Computed values

Q: What does rev-vdW-DF2 give for F (Cmce)?
A: The computed smallest direct gap is 2.835 eV.

Q: What does PET-OMat-S (machine-learned potential) give for Nb3SbC (Cmcm)?
A: The lowest optical phonon at the zone centre (negative if imaginary) is 92.73 cm⁻¹.

Q: What does r2SCAN meta-GGA give for orthorhombic perovskite NbKO3 (shear strain of +4.5% between the [001] and [100] directions)?
A: The energy relative to the unstrained cell is 6.955 meV/atom and the shear stress is 3.929 GPa.

Q: What does r2SCAN+D3(BJ) give for C6F8O4 (P-1) (-3% [100] uniaxial strain) (remark: doubtful)?
A: The mean electron mass is 4.43 electron masses.

Task: estimate the DFT (PBEsol) result for InW3 (P4/mmm) (remark: doubtful).
Answer: mean Fermi velocity 4.239 10⁵ m/s

Q: What does HSE06 hybrid DFT give for Bi2Ba4S (I4/mmm) (under 1.5 GPa)?
A: The computed band gap is 1.07 eV.

Task: estimate the HSE06 hybrid DFT result for Al5Ni4Co (P3m1) (-2.4% equibiaxial strain in (0001)).
Answer: net moment 0.25 μB per atom

Q: What does DFT (PBEsol) give for Ag3Pt4Ir (P3m1)?
A: The net moment is 0.03 μB per atom.

Q: What does DFT (PBEsol) give for Y4LaIn3O12 (P-1)?
A: The mean electron mass is 0.42 electron masses.

Q: What does PET-OMAD-S (machine-learned potential) give for Rh5Zn4Al (P4/mmm) (remark: without LO-TO splitting)?
A: The top optical phonon is 337 cm⁻¹.

Q: What does r2SCAN meta-GGA give for Ni6CrSb (P4/mmm) (+0.8% [110] uniaxial strain)?
A: The net moment is 0.35 μB per atom.

Q: What does DFT (PBEsol) give for CdMgS2 (P4/mmm) (keeping the MgCdSe2 lattice)?
A: The bulk modulus is 42 GPa.

Experimentally, MnNiSb (F-43m) has a volume of 17.35 Å³/atom (diffraction).
Q: What does DFT (PBEsol) give for half-Heusler MnNiSb (F-43m)?
A: The volume is 16.4 Å³ per atom.

Q: What does GFN1-xTB (tight binding) give for InB3N4 (Cm) (remark: doubtful: it relaxed to a cell whose proportions differ from the given one's by over 8%)?
A: The volume is 12.0 Å³ per atom.

Task: estimate the r2SCAN meta-GGA result for Mg2Cd3STe4 (Cm).
Answer: mean electron mass 0.16 electron masses

Q: What does DFT (PBEsol) give for Y2Pt (Pnma) (+1% biaxial strain in the (100) plane)?
A: The volume is 24.4 Å³ per atom.